C4H4N8O2 (P21/c): calculated and measured properties

### Volume
| source | value | notes |
|---|---|---|
| rVV10 | 9.889 Å³/atom | calculated |
| r2SCAN+rVV10 | 9.63 Å³/atom | calculated |
| PET-OMAD-S+D3(BJ) (machine-learned potential) | 9.774 Å³/atom | calculated |
| HSE06+D3(BJ) | 10.24 Å³/atom | calculated |
| HSE06+D3 | 10.13 Å³/atom | calculated |
| r2SCAN+D3(BJ) | 9.804 Å³/atom | calculated |
| r2SCAN+D4 | 9.844 Å³/atom | calculated |
| MACE-MPA-0+D3(BJ) (machine-learned potential) | 11.01 Å³/atom | calculated |
| experiment | 10.03 Å³/atom | 153 K, diffraction |